Simulation summary

La3GaSe6 (space group Cmc21) was studied in HSE06, where its calculated energy band gap equals 2.53 eV. AgLaSe2 (space group P2_1/c, #14) was studied in MPB, on r2SCAN with the gap of HSE06, where its minimum waveguide pitch (two guides, λ = 1310 nm) equals 1091 nm. Within r2SCAN+rVV10, S2Tl3 (20-1) (space group Pm, #6) is found to have a γ_surf of 0.32 J m-2. Ba5OSb3 (space group I4/mcm, #140) was studied in HSE06, where its calculated lowest direct bandgap equals 0.59 eV. Within r2SCAN, Ba4Bi3O10 (110) (space group I4/mmm, #139) is found to have a γ_surf of 0.50 J m-2. Within r2SCAN, AuMoTi2 (103) (space group P4/mmm, #123) is found to have a work function φ of 4.17 eV. Within r2SCAN, Mg3MoO6 (space group R-3, #148) is found to have a cell volume per atom of 10.8 Å³/atom. Within r2SCAN+rVV10, scheelite GeO4Th is found to have a magnetic moment per atom of 0.00 μB/atom. Na3NiO3 (space group P-1, #2) was studied in r2SCAN (remark: without scattering by spins), where its κ_ph,a (300 K, r2SCAN BTE) equals 2.40 W/mK, its κ_lat,b (300 K, BTE, r2SCAN) equals 2.87 W/mK, its c-axis κ_lat at 300 K from first-principles Boltzmann transport (r²SCAN) equals 2.64 W/mK, its isotropic average of the lattice thermal conductivity tensor at 300 K without isotopic disorder (phonon Boltzmann equation, r2SCAN meta-GGA) equals 2.65 W/mK and its highest principal lattice thermal conductivity (LTC) at 300 K from an r2SCAN phonon BTE calculation equals 2.93 W/mK. VSe (space group P63/mmc) was studied in r2SCAN, where its cell volume per atom equals 18.4 Å³/atom. In experiments on VSe (P63/mmc), the volume is 16.59 Å³/atom (diffraction). Within r2SCAN+rVV10, Ag3SbTe4 (space group C2/m) is found to have a median-to-maximum ratio of the plasma frequencies along the three principal axes of 0.86, a flat-surface absorptance averaged over the solar spectrum of 40 %, a daylight transmittance at a film thickness of 10 nm of 18 %, a plasmonic figure of merit −ε′/ε″ at 633 nm of 0.00, a R at 633 nm of 54 % and a 633 nm reflectivity contrast between light polarizations of 4 points. Within PBEsol, for the best-conducting or the mean polarisation, In3Se4 (space group R-3m, #166) (wavelength: 633, thickness: 10) (remark: above a zero of ε1 at 1.09 eV that is too damped to count) is found to have a lowest plasmon excitation energy (polarization-averaged or polarized along the best-conducting direction) of 14.81 eV. Within linear response in PBEsol, Hf3Si2 (space group P4/mbm, #127) is found to have an electron-phonon coupling constant of 0.38. CCr2LaSi2 (space group P4/mmm, #123) was studied in r2SCAN, where its B_0 equals 142 GPa. NdAg2Si2 (space group I4/mmm) was studied in r2SCAN (remark: 4f moments left out), where its magnetic moment per atom equals 0.00 μB/atom. Sr5Ge3 (space group I4/mcm) was studied in r2SCAN, where its B_0 equals 32 GPa. Within r2SCAN+U, Ca3FeSi2O8 (space group Pmc21) is found to have an elastic shear modulus of 42 GPa and a tensile modulus of 112 GPa. Within HSE06, EuI6Pb2 (space group P-31m, #162) is found to have a calculated energy band gap of 2.73 eV. GaGeO3 (space group P-31m, #162) (temperature: 300, mass of: Ga, mass: 114.8) was studied in Boltzmann equation in r2SCAN, with Ga's mass set to 114.8, where its off-diagonal share of the phonon thermal conductivity at 300 K from r2SCAN Boltzmann transport with one atomic species assigned a different mass equals 1.17 %, its 4-phonon to total scattering rate ratio τ_4ph⁻¹/τ_tot⁻¹ for heat-carrying modes with one element's mass rescaled (phonon BTE, r2SCAN, 300 K) equals 3.1 %, its phonon MFP at 50% κ_L accumulation at 300 K from the r2SCAN BTE with the atomic mass of one element modified equals 295.3 nm, its a-axis lattice thermal conductivity κ_lat at 300 K with mass substitution on one element (r2SCAN, phonon BTE) equals 36.01 W/mK, its b-axis lattice thermal conductivity at 300 K (BTE, r2SCAN) with the atomic mass of one element changed equals 36.01 W/mK and its c-axis lattice thermal conductivity at 300 K from the Boltzmann transport equation in r2SCAN with the atomic mass of one element altered equals 18.41 W/mK. Within r2SCAN+rVV10, GeSb4Se4 (space group P-3m1, #164) is found to have a cell volume per atom of 27.2 Å³/atom. As4Ca3Ge2 (space group P2_1/c, #14) was studied in HSE06, where its HSE06 Fermi surface complexity factor for electrons equals 3.5, its m_e* (HSE06, lightest direction) equals 0.32 m₀, its HSE06 conduction-band effective mass in the heavy-mass direction equals 1.64 m₀, its min[E_CB2(k) − E_CB1(k)] for k near the CBM (HSE06) equals 0.00 eV, its assured electron Fermi-surface complexity factor N_v*K* at the HSE06 level equals 3.5 and its assured m*_DOS,e (HSE06) equals 1.30 m₀. In2MgS4 (space group P4_122, #91) (temperature: 300) was studied in r2SCAN+rVV10, where its c-axis κ_lat at 300 K from first-principles Boltzmann transport (r²SCAN) equals 6.19 W/mK. NbNi5Cu2 (space group I4/mmm) was studied in OFR2, where its calculated density equals 9.28 g cm⁻³ and its N(E_F) equals 0.80 per eV per atom. Al2GaP3 (space group Imm2, #44) (temperature: 300, grain: 20, mass of: Ga, mass: 114.8) was studied in Boltzmann equation in the hybrid HSE06, with Ga's mass set to 114.8, where its wave-like tunneling fraction of κ_L at 300 K from the HSE06 Boltzmann transport equation with one element's atomic mass altered equals 0.20 %, its 4ph share of the total scattering rate of heat-carrying phonons at 300 K (HSE06 phonon BTE, mass substitution on one element) equals 5.4 %, its MFP above which phonons carry half of the heat at 300 K (HSE06 Boltzmann transport, mass of one element altered) equals 803.2 nm, its κ_L along a at 300 K (HSE06 BTE, one element's mass changed) equals 50.32 W/mK, its lattice thermal conductivity along the b axis at 300 K from the Boltzmann transport equation in HSE06 with the atomic mass of one element changed equals 36.08 W/mK and its lattice thermal conductivity along the c axis at 300 K (BTE, HSE06) with the atomic mass of one element altered equals 36.64 W/mK. Within r2SCAN, Ga2MoO6 (space group P42/mnm) is found to have an E_f of -2.01 eV atom⁻¹. Ni6Sc12Si (space group Im-3, #204) was studied in r2SCAN, where its magnetic moment per atom equals 0.04 μB/atom. B3H8Na (space group Pmn2_1, #31) was studied in HSE06, where its calculated energy band gap equals 6.94 eV. Li2Se4SnZn (space group I-4, #82) (temperature: 300) was studied in Boltzmann equation in PET-MAD, on a structure that the potential relaxed and DFT didn't, where its direction-averaged lattice thermal conductivity at 300 K from the phonon BTE with a machine-learning interatomic potential equals 6.56 W/mK, its maximum directional lattice thermal conductivity κ_lat at T = 300 K (BTE with MLIP force constants) equals 7.90 W/mK, its lattice contribution to the thermal conductivity at 300 K, minimized over direction (Boltzmann equation, ML interatomic potential) equals 5.89 W/mK, its κ_L anisotropy (max/min) at 300 K from the phonon BTE with an ML potential equals 1.34, its κ_L,avg (300 K, isotopically pure, BTE, MLIP) equals 6.79 W/mK and its MLIP-BTE average phonon linewidth normalized by frequency at 300 K equals 1.35 %. elpasolite CuF6NaRb2 (temperature: 300) was studied in r2SCAN+U (remark: without scattering by spins), where its largest eigenvalue of κ_lat (r2SCAN+U, phonon BTE, T = 300 K) equals 2.59 W/mK, its average κ_L at 300 K without isotope scattering (r2SCAN+U, phonon BTE) equals 2.60 W/mK, its lattice thermal conductivity along the a axis at 300 K from the Boltzmann transport equation with r2SCAN+U equals 2.59 W/mK, its lattice contribution to the thermal conductivity along b at 300 K (Peierls–Boltzmann equation, r2SCAN with a Hubbard U correction) equals 2.59 W/mK and its κ_ph ∥ c (300 K, BTE, r2SCAN with Hubbard U) equals 2.59 W/mK. Within r2SCAN, AlTa4Te8 (space group F-43m, #216) is found to have a calculated energy band gap of 0.00 eV. ordered SrSe0.25S0.75 (space group C2/m, #12) was studied in DD-r2SCANH with spin-orbit coupling, where its calculated energy band gap equals 4.05 eV. Within r2SCAN, CuBe2 (space group Fddd) is found to have a Fermi velocity (RMS average) of 11.03 10⁵ m/s.